Experiment gives unstrained RbF (Fm-3m) a highest zone-centre phonon of 156 cm⁻¹ (far-infrared reflection). Within RPBE+D3, rock-salt rubidium fluoride ((110)-plane biaxial strain: -3%) (remark: without LO-TO splitting) is found to have a highest Γ-point phonon frequency of 168 cm^-1. Ge2OF5 (C2/m) was studied in DFT-PBE (remark: doubtful; without LO-TO splitting), where its highest Γ-point phonon frequency equals 738 cm^-1. Within MACE-MPA-0 (machine-learned potential), NaLaZr2O6 (P4/mmm, tetragonal) (remark: without LO-TO splitting) is found to have a highest Γ-point phonon frequency of 772 cm^-1. Within DFT-PBE, CuPt-ordered GaAs0.5Sb0.5 (remark: without LO-TO splitting) is found to have a highest Γ-point phonon frequency of 239 cm^-1. potassium lutetium tetrafluoride (KLuF4) (R-3m, rhombohedral) was studied in DFT-PBEsol (remark: without LO-TO splitting), where its highest Γ-point phonon frequency equals 473 cm^-1. TaTeF2 (P4/mmm, tetragonal) was studied in WC (remark: without LO-TO splitting), where its highest Γ-point phonon frequency equals 550 cm^-1. hexagonal tungsten(VI) oxide (P6/mmm, hexagonal) was studied in DFT-PBEsol (remark: without LO-TO splitting), where its highest Γ-point phonon frequency equals 973 cm^-1. Within DFT-PBE, ordered CsCd0.5Hg0.5Cl3 (Fm-3m, cubic) (remark: without LO-TO splitting) is found to have a highest Γ-point phonon frequency of 256 cm^-1. bismuth oxyselenide (Bi2O2Se) (I4/mmm, tetragonal) ((001) in-plane biaxial strain of +1.6%, no out-of-plane cell relaxation) was studied in DFT-PBEsol (remark: without LO-TO splitting), where its highest Γ-point phonon frequency equals 411 cm^-1. Ta2NbN3 (R32, rhombohedral) ((10-10)-plane biaxial strain: -1.6%) was studied in DFT (r2SCAN) (remark: without LO-TO splitting), where its highest Γ-point phonon frequency equals 611 cm^-1. Cs2SnClI5 (I4mm) (at 2 GPa) was studied in DFT-PBE (remark: doubtful: the k-mesh, or the interpolation on it, may be too coarse; without LO-TO splitting), where its highest Γ-point phonon frequency equals 248 cm^-1. Within DFT-PBEsol, TiGe (F-43m, cubic) (remark: without LO-TO splitting) is found to have a highest Γ-point phonon frequency of 254 cm^-1. Within MACE-MPA-0 (machine-learned potential), FeCo2Ni4Au (Pmm2, orthorhombic) (remark: without LO-TO splitting) is found to have a highest Γ-point phonon frequency of 240 cm^-1. ordered Mg0.5Cd0.5S (I-42d, tetragonal) was studied in DFT-PBEsol (remark: without LO-TO splitting), where its highest Γ-point phonon frequency equals 349 cm^-1. Within MEAM (force field), B2 AlPd (Pm-3m, cubic) (+1.6% strain applied along the [110] axis) (remark: without LO-TO splitting) is found to have a highest Γ-point phonon frequency of 267 cm^-1. Within DFT-PBEsol, platinum monosulfide (PtS) (P42/mmc, tetragonal) (under +5.4% shear between [110] and [001]) (remark: without LO-TO splitting) is found to have a highest Γ-point phonon frequency of 473 cm^-1. ordered KCl0.5Br0.5 (R-3m, rhombohedral) ((0001)-plane biaxial strain: -2%) was studied in MACE-MPA-0+D3(BJ) (machine-learned potential) (remark: without LO-TO splitting), where its highest Γ-point phonon frequency equals 156 cm^-1. double perovskite strontium magnesium molybdate (I4/m, tetragonal) was studied in PET-OMat-S (machine-learned potential) (remark: without LO-TO splitting), where its highest Γ-point phonon frequency equals 775 cm^-1. PdIn4 (C2/m) was studied in PET-OMat-S (machine-learned potential) (remark: without LO-TO splitting), where its highest Γ-point phonon frequency equals 158 cm^-1. BaSrTi2O6 (P4mm) (+2.4% uniaxial strain along [100], other dimensions held) was studied in PET-OMAD-S (machine-learned potential) (remark: without LO-TO splitting), where its highest Γ-point phonon frequency equals 744 cm^-1. In5NAs4 (I-4m2, tetragonal) was studied in GFN1-xTB (tight binding) (remark: without LO-TO splitting), where its highest Γ-point phonon frequency equals 366 cm^-1. 2H-tungsten telluride was studied in rev-vdW-DF2 (remark: without LO-TO splitting), where its highest Γ-point phonon frequency equals 239 cm^-1. InAg3Li4S4 (P-43m, cubic) was studied in DFT-PBE (remark: without LO-TO splitting), where its highest Γ-point phonon frequency equals 308 cm^-1. Within GFN1-xTB (tight binding), In4Ga3BN8 (Pm, monoclinic) (remark: without LO-TO splitting) is found to have a highest Γ-point phonon frequency of 882 cm^-1.